Formula; Space group; Case; lab value; Method; Remark; Result
RbBeCl3; Cmc21, orthorhombic; +2.4% strain along the [001] axis, no transverse cell relaxation; -; DFT-PBEsol; -; static dielectric constant ε_0 6.1
ScYN2; Pmmn, orthorhombic; -; -; DFT-r2SCAN; -; cell volume per atom 13.1 Å3/atom
LiInAs; P-3m1, trigonal; -; -; DFT-r2SCAN; -; heat of formation -0.58 eV per atom
β-MoB; Cmcm; +1.6% biaxial strain in the (001) plane, other dimensions held; -; MACE-MPA-0 (machine-learned potential); -; "E(ε) − E(0) 13.80 meV per atom; mean biaxial stress (tension positive) 12.70 GPa"
AgCoZnGa; F-43m, cubic; -; -; DFT-r2SCAN; -; "D(E) averaged from about 0.2 eV below to about 0.2 eV above E_F 0.249 states/eV per atom; Fermi velocity averaged over the Fermi surface 8.909 10⁵ m/s; spin polarisation near the Fermi level -8.09 %; maximum local spin moment 1.619 μ_B"
NbW2S4Te2; Cm, monoclinic; -; -; rVV10; -; incompressibility 49 GPa
ordered InAs0.4P0.6; R3m, rhombohedral; -; InAs0.4P0.6 (alloy, F-43m): band gap 0.93 eV (film, 4 K, photoluminescence); B1WC; -; theoretical minimum direct band gap 0.780 eV
SrCaYAgSe4; P2/m, monoclinic; -0.8% biaxial strain parallel to (001); -; DFT-r2SCAN; -; "maximum distance from Se to its first-shell neighbors 3.078 angstrom; strain perpendicular to the (001) plane 0.718 %"
Rh2ZnIn; P4/mmm, tetragonal; +2% biaxial strain parallel to (110); -; mBEEF; -; "D(E) averaged from about 0.2 eV below to about 0.2 eV above E_F 0.316 states/eV per atom; Fermi velocity averaged over the Fermi surface 6.551 10⁵ m/s; E(ε) − E(0) 12.98 meV per atom; mean biaxial stress (tension positive) 6.616 GPa"
TiAu2; I4/mmm, tetragonal; -; volume 16.74 Å³/atom (diffraction); DFT-HSE06; -; cell volume per atom 16.9 Å3/atom
Au7Co; Fm-3m, cubic; -; -; HISS; not the ground state; cell volume per atom 17.1 Å3/atom
CaO2; Immm; -1.5% biaxial strain in the (100) plane; -; DFT (LDA); -; "E(ε) − E(0) 3.123 meV per atom; mean biaxial stress (tension positive) -2.852 GPa"